formula; symmetry; case; method; remark; result; lab value
ordered MgIn0.5Ga1.5O4; R-3m, #166; neutral O vacancy (V_O) (next to 2 Ga, 1 In and 1 Mg), pure-element reservoirs, 28-atom supercell; DFT-LDA; doubtful: it includes the strain energy of another functional's geometry; defect formation energy 5.4 eV; -
SrAg4Sb2; R-3m, #166; (10-10) surface plane, 4.1 Å thick film; DFT (PBEsol); -; surface energy 0.8 J/m2; -
LaYGeI2; R3m, #160; free-standing 2D crystal, thickness 1 layer; DFT (PBEsol); doubtful; electron affinity 4.8 eV; -
ordered InP0.25Sb0.75; P-4m2, #115; neutral Sb-on-P antisite (Sb_P), pure-element reservoirs, 32-atom supercell; PET-OMAD-S (machine-learned potential); -; defect formation energy 0.1 eV; -
ordered AlTe0.5Se0.25S0.25; -; P-on-S substitution (P_S) in a sheet, 1 out of 4; DFT (PBEsol); doubtful: the k-mesh, or the interpolation on it, may be too coarse; substitution energy 1.8 eV; -
MgLaAuAl; F-43m, #216; (110) surface plane, 7.6 Å thick film; revPBE; doubtful: it includes the strain energy of another functional's geometry; surface energy 0.7 J/m2; -
Si2CGe; Pmn2_1, #31; (100) surface plane, 6.7 Å thick film; DFT (PBE); -; surface energy 0.6 J/m2; -
TiIrO4; P2_1/c, #14; (010) surface plane, 7.3 Å thick film; MACE-MPA-0 (machine-learned potential); -; surface energy 1.2 J/m2; -
4H diamond (C); P63/mmc; (0001) surface, 8.3 Å film, hydrogen-capped; DFT (PBEsol); -; electron affinity 0.9 eV; -
ZrSSe; P3m1; sheet, 1 layer; PBE+D3(BJ); -; ionization energy 5.8 eV; -
ordered Sn0.125Si0.875C; Pm, #6; neutral Si vacancy (V_Si) (site 4 of 7), pure-element reservoirs, 32-atom supercell; DFT (PBEsol); doubtful: it includes the strain energy of another functional's geometry; defect formation energy 7.1 eV; -
SrMnSbF; P4/nmm; Zn substituting for Mn, 1 in 8; PBE+U; -; "net spin moment of the cell 5 μB; largest spin moment on one atom 4.563 μB"; -
ordered Ta0.25Nb0.75S2; -; free-standing 2D crystal; DFT (r2SCAN); doubtful: the cell and its end members may not have kept one structure; energy of mixing from TaS2 and NbS2 as such sheets -8.220 meV/atom; -
CoMnP2; -; film with its surfaces parallel to the (010) planes, thickness ≈ 10 Å, indices referred to the ordered cell; DFT (PBEsol); doubtful: a missing or small moment may come from starting with too little spin, or none; work function 4.9 eV; -
ordered Hf0.5Ti0.5O2; C2/m, #12; -; DFT (PBEsol); -; "lattice constant a 12.60 Å; lattice constant b 3.845 Å; lattice constant c 6.741 Å; density 6.163 g/cm³; mean distance to the nearest neighbour 1.900 Å; β of the conventional cell 106.6 °"; Hf0.5Ti0.5O2 (Pbcn): density 7.21 g/cm³
Ga2AlPAs2; P3m1, #156; (11-20) surface plane, 5.9 Å thick film; HSE06@PBE; -; electron affinity 4.7 eV; -
defect chalcopyrite CdAl2S4; I-4; neutral Al vacancy (site 1 of 2), 35-atom cell, from the pure elements; DFT (PBE); doubtful: it includes the strain energy of another functional's geometry; defect formation energy 5.6 eV; -
SnSi2N4; P2_1/m, #11; B-on-Si substitution (B_Si) (site 2 of 2), 1 out of 8; SCAN; doubtful: it includes the strain energy of another functional's geometry; substitution energy 3.3 eV; -
NbPdSi; Pnma, #62; (001) surface plane, 3.7 Å thick film; DFT (PBE); -; "mean distance to the nearest neighbour 2.476 Å; distance between the film's outermost nuclei 2.124 Å; shortest distance between two atoms 2.414 Å"; -
ordered Ga0.5Al0.5N; Pmn2_1, #31; (100) surface plane, 7.9 Å thick film; DFT (PBE); -; surface energy 1.9 J/m2; -
marcasite-type RuTe2; Pnnm, #58; -; DFT (PBEsol); -; "lattice constant a 5.266 Å; lattice constant b 6.382 Å; lattice constant c 4.016 Å; density 8.766 g/cm³; mean distance to the nearest neighbour 2.611 Å; shortest distance between two atoms 2.611 Å"; "a = 5.292, b = 6.404, c = 4.012 Å (diffraction, on the paper's own axes); RuTe2 (pyrite, Pa-3): density 9.066 g/cm³"
Ga4NPAs2; I-4, #82; Si-on-N substitution (Si_N), 1 out of 4; DFT (PBEsol); -; "lattice constant a 5.366 Å; lattice constant c 10.76 Å; mean distance from the doped site to its 4 nearest neighbours 2.346 Å; change in volume per atom 4.108 %"; -
ordered Ga0.5Al0.5As; Pmn2_1, #31; -; PET-OMat-S (machine-learned potential); -; volume 24 Å³/atom; -
BaZrO3; I4/mcm, #140; (100) surface plane, 11.9 Å thick film; r²SCAN+D3(BJ)-ATM; -; ionization energy 6.2 eV; -